DFT results

formula  symmetry  case  expt.  functional  remark  result
Pb<sub>2</sub>CdSnTe<sub>4</sub>  P4mm, no. 99  -2.4% biaxial strain parallel to (110), zero out-of-plane strain  -  r²SCAN  -  lowest zone-centre optic mode frequency (negative when imaginary) -42.67 1/cm
Cs<sub>2</sub>CaCl<sub>4</sub>  I4/mmm, no. 139  -  -  GGA-PBEsol  -  lowest zone-centre optic mode frequency (negative when imaginary) 35.08 1/cm; relative permittivity ε<sub>r</sub> (electronic contribution, averaged over directions) 2.658; isotropically averaged refractive index n(λ → ∞) 1.630; birefringence n<sub>∥</sub> − n<sub>⊥</sub> relative to the optic axis 0.003
CrPdNi<sub>4</sub>  F-43m, no. 216  in the WPdNi<sub>4</sub> lattice  -  HSE06  -  theoretical band gap 0.00 eV
SrAg<sub>2</sub>Ga  R-3m, no. 166  -  -  GGA-PBEsol  without LO-TO splitting  highest phonon wavenumber at q = 0 (without LO–TO splitting) 172 1/cm
Sr<sub>2</sub>ScO<sub>3</sub>H  I4mm, no. 107  in the Sr<sub>2</sub>AlO<sub>3</sub>H lattice  -  r²SCAN  without LO-TO splitting  highest phonon wavenumber at q = 0 (without LO–TO splitting) 1123 1/cm
In3Al3As5Sb  Cm  -  -  optB88-vdW  -  effective mass of electrons 0.04 m_e
RuIrNi<sub>2</sub>Al<sub>4</sub>  Pmm2, no. 25  -  -  r²SCAN  -  formation energy -0.80 eV atom⁻¹
BaZrAs<sub>2</sub>  P6<sub>3</sub>/mmc, no. 194  -  -  PET-OMat-S (machine-learned potential)  -  formation energy -1.08 eV atom⁻¹
K<sub>2</sub>AgSb  Cmcm, no. 63  uniaxially strained by -2.25% along [100]  unstrained K2AgSb (C2221): volume 33.97 Å³/atom (diffraction)  B3PW91  -  volume per atom 34.8 Å^3/atom
GaAl<sub>3</sub>N<sub>4</sub>  P-43m, no. 215  under biaxial strain of +0.75% in the (111) plane  -  PET-OMAD-S+D3(BJ) (machine-learned potential)  -  strain-induced change in total energy 1.696 meV atom⁻¹; mean in-plane stress σ<sub>∥</sub> (positive = tensile) 3.400 GPa
V<sub>8</sub>NiPd<sub>3</sub>  C2/m, no. 12  -  -  GGA-PBEsol  -  polycrystalline longitudinal elastic wave velocity v<sub>l</sub> 5.974 km/s; v<sub>t</sub> (polycrystal) 2.734 km/s; elastic Debye temperature θ<sub>D</sub> 389.1 K
NbAuLi  Cmme, no. 67  external pressure of 9 GPa  -  PBEsol+DMFT  -  theoretical band gap 0.00 eV
TaW3  Immm  -  -  GGA-PBEsol  -  lowest zone-centre optic mode frequency (negative when imaginary) 147.1 1/cm; λ 0.165; electronic MFP λ<sub>e</sub> (T = 300 K) 27.94 nm
tetragonal scheelite BiVO4  I41/a  +1% biaxial strain in the (001) plane  unstrained BiVO4 (pucherite, Pbcn): density 6.63 g/cm³ (calculated from unit cell, X-ray); unstrained BiVO4 (tetragonal scheelite type, I41/a): a = 5.147, c = 11.722 Å  r²SCAN  -  a-axis lattice constant 5.173 Å; unit-cell parameter c 11.50 Å; mass per unit volume 6.994 g/cm3; mean nearest-neighbor separation 1.848 Å; d<sub>min</sub>(O–first shell) 1.726 Å; maximum first-shell bond length around oxygen 1.726 Å
Sr2TiZrO6  C2/m  -  -  GGA-PBEsol  -  effective mass of electrons 0.70 m_e
GaN  -  [11-20]–[1-100] shear strain: +4.5%  GaN (P63mc): thermal conductivity 2 W/(cm K), or 200 W/(m K) (single crystal, 1e+18 carriers per cm³, in the basal plane, 298 K, n-type, laser flash), thermal conductivity 2 W/(cm K), or 200 W/(m K) (single crystal, 1e+18 carriers per cm³, along c, 298 K, n-type, laser flash); unstrained GaN (P63mc): thermal conductivity 210 W/(m K) (300 K)  r²SCAN  -  lowest zone-centre optic mode frequency (negative when imaginary) 140.0 1/cm; average lattice thermal conductivity at 300 K 218.2 W/m·K; lattice thermal conductivity perpendicular to the c axis at 300 K 222.6 W/m·K; phonon thermal conductivity along the c-axis at 300 K 209.4 W/m·K; average lattice thermal conductivity of the isotopically pure crystal at 300 K 299.6 W/m·K
RbNa2SbO4  I-42m  +2% biaxial strain in the (001) plane  -  MACE-MPA-0+D3(BJ) (machine-learned potential)  -  volume per atom 17.4 Å^3/atom
Y<sub>4</sub>Ti<sub>4</sub>Pb<sub>3</sub>Ge  I4mm, no. 107  -  -  GGA-PBEsol  -  formation energy -0.45 eV atom⁻¹
N  C2/c, no. 15  external pressure of 2 GPa  -  rVV10  -  volume per atom 15.8 Å^3/atom
LiTaO3  Pm-3m  -  LiTaO3 (trigonal, R3c): refractive index 2.176 (at 633 nm)  HSE06+BSE  -  E<sub>B</sub> of the lowest-lying direct exciton 0.402 eV; E<sub>X</sub> (lowest bright state) 4.230 eV; n(589 nm) with excitonic effects 2.290
MnScAlS<sub>2</sub>Se<sub>2</sub>  P1, no. 1  -  -  r²SCAN  doubtful: the cell and its end members may not have kept one structure  ΔE<sub>mix</sub> vs. P1 MnSc<sub>2</sub>S<sub>2</sub>Se<sub>2</sub> and P1 MnAl<sub>2</sub>S<sub>2</sub>Se<sub>2</sub> 4.140 meV atom⁻¹
CaAu<sub>2</sub>P  Cm, no. 8  -  -  HSE06  -  formation energy -0.61 eV atom⁻¹
PdPt2Bi2  R-3m  -2% biaxial strain in the (0001) plane  -  r²SCAN+SOC  -  density of states N(E) averaged over approximately E<sub>F</sub> ± 0.2 eV 0.461 states/eV per atom; strain-induced change in total energy 8.658 meV atom⁻¹; mean in-plane stress σ<sub>∥</sub> (positive = tensile) -3.123 GPa
palladinite (PdO)  -  ε = +3% along [001], all other strain components zero  -  GGA-PBEsol  -  strain-induced change in total energy 11.06 meV atom⁻¹; axial stress under uniaxial loading (tensile positive) 9.593 GPa
ScMo<sub>2</sub>Si<sub>2</sub>  P4/mbm, no. 127  in the ScNb<sub>2</sub>Si<sub>2</sub> lattice  -  HSE06  -  density of states N(E) averaged over approximately E<sub>F</sub> ± 0.2 eV 0.514 states/eV per atom
LiAu<sub>2</sub>Sn  Fm-3m, no. 225  -  -  WC  -  formation energy -0.41 eV atom⁻¹
In<sub>3</sub>YSb<sub>2</sub>Te<sub>6</sub>  Cm, no. 8  -  -  r²SCAN  -  volume per atom 34.8 Å^3/atom
LiCaN  P4<sub>2</sub>/mmc, no. 131  -  -  r²SCAN+rVV10  -  volume per atom 15.3 Å^3/atom
Al<sub>2</sub>SeS  R3m, no. 160  -  -  PBEsol+D3  -  formation energy -0.82 eV atom⁻¹
HfTaC<sub>2</sub>  R-3m, no. 166  -  -  rev-vdW-DF2  -  volume per atom 11.6 Å^3/atom
Ag8CuNi  Cmmm  -  -  MACE-MPA-0 (machine-learned potential)  -  isotropic shear modulus μ (Hill approximation) 29.21 GPa; Hill Young's modulus E<sub>H</sub> 79.11 GPa; highest zone-center phonon frequency of the computed cell 174.6 1/cm; ΔE<sub>mix</sub> vs. I4/mmm Ag<sub>4</sub>Cu and I4/mmm Ag<sub>4</sub>Ni -2.078 meV atom⁻¹; Poisson's ratio (Voigt–Reuss–Hill average) 0.354; polycrystalline longitudinal elastic wave velocity v<sub>l</sub> 3.635 km/s
MoN<sub>2</sub>  P6<sub>3</sub>/mmc, no. 194  external pressure of 7.5 GPa  -  GGA-PBEsol  -  volume per atom 9.1 Å^3/atom